Simulation summary

AlNi, thin (110)-oriented layer, ~8 Å thick, outermost Al replaced by Ge; DFT (PBEsol); N(E) within ~0.2 eV of E_F 0.556 states/eV per atom
AuInSn (space group P3m1), (11-20) surface, 5.6 Å film; DFT (PBE); E_surf 0.5 J m-2
AuIn4 (space group C2/m), (100) surface, 9.1 Å film; AM05; E_vac − E_F 3.9 eV
trigonal ZrHf2Se6 (space group P-3m1, #164), Zr-site Ti, sublattice concentration 1/4; PBE0; computed largest E_g near the Fermi energy 1.247 eV; computed occupied-unoccupied gap 1.247 eV
cinnabar-type HgTe(10-10) surface, d_slab = 14.3 Å; HSE06@PBE; VBM depth below vacuum 5.2 eV [experimental value: HgTe (F-43m): ionisation energy 5.5 eV (photoelectric threshold)]
Si3C, thin (11-20)-oriented layer, thickness ≈ 8 Å; DFT (PBEsol); lattice parameter a 5.727 Å; b-axis length 6.290 Å; average nearest-neighbour interatomic distance 1.995 Å; separation of the outermost nuclei along the surface normal 7.999 Å
orthorhombic MoGeSi (space group Cmcm, #63); MACE-MPA-0 (machine-learned potential); volume per atom 14 Å3/atom
nitratine (NaNO3) (space group R-3c), Hg substituting for Na, 1 in 8; mBJ; total magnetization of the cell 1 μB; highest spin magnetic moment among all atomic sites 0.585 μB
Ga2BAs3 (space group Imm2), (100) surface, 5.7 Å film; DFT (PBE); VBM depth below vacuum 5.0 eV
cubic PbLi3 (space group Fm-3m, #225), neutral missing Pb atom, 32-atom supercell, Pb-rich conditions; PBE+D3(BJ) (remark: doubtful: it includes the strain energy of another functional's geometry); formation energy 1.9 eV
orthorhombic CuCoSi2 (space group Pmc2_1, #26), Co-site Pd, sublattice concentration 1/8; optB86b-vdW; N(E) within ~0.4 eV of E_F 0.316 states/eV per atom
rhombohedral HgK4P2(11-20) surface (space group R-3m, #166), d_slab = 14.0 Å; r2SCAN meta-GGA (remark: doubtful: it includes the strain energy of another functional's geometry); E_surf 0.3 J m-2
rhombohedral Nb2LiNaO6 (space group R3, #146), Nb-site Ta (site 2 of 2), sublattice concentration 1/8; HSE06@PBE; computed largest E_g near the Fermi energy 5.125 eV; computed occupied-unoccupied gap 5.125 eV
CuAu-ordered GaAs0.5P0.5; GFN1-xTB (tight binding); θ_D from elastic constants 321.2 K
AuCu3-type ScIn3 (space group Pm-3m), (111) surface, 10.3 Å film; DFT (PBEsol); average nearest-neighbour interatomic distance 3.069 Å; height difference between the highest and lowest nuclei in the film 8.122 Å; smallest interatomic separation 3.017 Å
Ga2Al3As5 (space group I-4m2), (100) surface, 4.1 Å film; PET-MAD-S 1.6+D3(BJ) (machine-learned potential); E_surf 0.8 J m-2
orthorhombic BiCdS2Cl(001) surface (space group Pnma, #62), d_slab = 6.3 Å; HSE06@PBE; computed band-gap energy 2.1 eV
rhombohedral ordered In0.5Ga0.5Te (space group R-3m, #166), neutral antisite Ga on the Te sublattice, 28-atom host supercell; DFT-LDA; N(E) within ~0.4 eV of E_F 0.364 states/eV per atom
monoclinic HfY2GeO7(010) surface (space group Cm, #8), d_slab = 9.3 Å; DFT (PBEsol); E_surf 1.2 J m-2
Cu2TeSe (space group P-6m2), (11-20) surface, 4.1 Å film; DFT (PBE); E_surf 0.1 J m-2
orthorhombic Au4InCuNi6 (space group Pmm2, #25); DFT (PBEsol); volume per atom 15 Å3/atom
ilmenite-type NbNaO3 (space group R-3, #148); DFT (PBE); volume per atom 13 Å3/atom [experimental value: volume 12.83 Å³/atom (diffraction)]
trigonal PbGeCTe (space group P3m1, #156), nanosheet, 3 layers thick; DFT-LDA; N(E) within ~0.2 eV of E_F 0.230 states/eV per atom
TiWO4 (space group I-4m2), (100) surface, 7.8 Å film; r2SCAN+SOC; E_vac − E_F 3.6 eV
InP(110) surface, d_slab = 6.3 Å; HSE06@PBE; EA 4.3 eV [experimental value: electron affinity 4.4 eV ((110) face, derived from the photoelectric threshold)]
monoclinic MoW2S3Se3 (space group Cm, #8), nanosheet, 1-layer; DFT-LDA (remark: doubtful); VBM depth below vacuum 5.3 eV
tetragonal NiCoFe (space group I4mm, #107); MEAM (force field); compression modulus 193 GPa [experimental value: NiCoFe (alloy, Fm-3m): bulk modulus 177 GPa (from single-crystal sound velocities)]
tetragonal CoMnTi2(110) surface (space group P4/mmm, #123), d_slab = 8.4 Å; MACE-MPA-0 (machine-learned potential); E_surf 2.3 J m-2
InAlO3 (space group R3c), neutral In-on-Al antisite, 40-atom cell, from the pure elements; DFT (PBE) (remark: doubtful); formation energy 4.4 eV
CdI2-type HfSe2, nanosheet, 2 layers thick; DFT (PBE); VBM depth below vacuum 5.5 eV
rhombohedral ordered PbS0.5Se0.5(11-20) surface (space group R-3m, #166), d_slab = 8.6 Å; DFT-LDA (remark: doubtful: it includes the strain energy of another functional's geometry); E_surf 0.5 J m-2
monoclinic Ge4S2SeTe (space group Pm, #6), nanosheet, 2 layers thick; DFT (PBE) (remark: doubtful); VBM depth below vacuum 4.0 eV